We ran DFT-HSE06 on CsLa₂O₄Rb (space group P6̄m2, no. 187) (uniaxially strained by -2% along [11̄00]) and found that its mean atomic volume is 20.2 Å³ per atom.
We ran DFT-r2SCAN on GeSc₄Te₃ (space group Cmmm, no. 65) (Cmmm-type ordering) and found that its mean atomic volume is 24.6 Å³ per atom.
We ran MS1 on NbRu₃ (space group I4/mmm, no. 139) (uniaxially strained by -2.4% along [001]) and found that its mean atomic volume is 14.4 Å³ per atom.
We ran DFT-r2SCAN on Ca7Bi3O2 (space group I4/mmm) and found that its mean atomic volume is 25.2 Å³ per atom.
We ran rev-vdW-DF2 on Mo3S2Se4 (space group Cm) (+1.5% biaxial strain in the (001) plane) and found that its mean atomic volume is 20.0 Å³ per atom.
We ran DFT-PBEsol on Al₁₂Co₃NiTa₈ (space group R3̄m, no. 166) (under 7.5 GPa) and found that its mean atomic volume is 13.9 Å³ per atom.
We ran DFT-HSE06 on Ru3Pt2Ni (space group P3m1) and found that its mean atomic volume is 13.5 Å³ per atom.
When La4ZnAg2Ga (space group R-3m) (R-3m order with 50% unlike pairs) is calculated with PET-OMAD-S (machine-learned potential), the mean atomic volume is 25.9 Å³ per atom.
When CdPb₅Se₃Te₃ (space group P3m1, no. 156) (-4.5% (112̄0) biaxial strain) is calculated with DFT-HSE06, the mean atomic volume is 29.4 Å³ per atom.
We ran DFT-PBEsol on Ag4C4N4Te3S (space group Pm) (+3% biaxial strain in the (001) plane) and found that its mean atomic volume is 25.6 Å³ per atom.
We ran AM05 on GeLaMn (space group Pmmn, no. 59) (↑↑↓↓) and found that its mean atomic volume is 20.8 Å³ per atom.
We ran MACE-MPA-0 (machine-learned potential) on InN₂PbTi₄ (space group P6̄m2, no. 187) and found that its mean atomic volume is 15.0 Å³ per atom.
When TiWAl10 (space group P312) (+1% biaxial strain in the (0001) plane) is calculated with EAM (force field), the mean atomic volume is 17.2 Å³ per atom.
When Al₄CuNiPt₂ (space group Cmmm, no. 65) is calculated with DFT-r2SCAN, the mean atomic volume is 13.4 Å³ per atom.
When Cs₂F₆Ir (space group P3̄m1, no. 164) is calculated with DFT-PBEsol, the mean atomic volume is 18.5 Å³ per atom. Experimentally, Cs2F6Ir (P-3m1) has a volume of 18.78 Å³/atom (296 K, diffraction).
We ran DFT-r2SCAN on Sr2ZrPt3Sb4 (space group P-4m2) and found that its mean atomic volume is 24.4 Å³ per atom.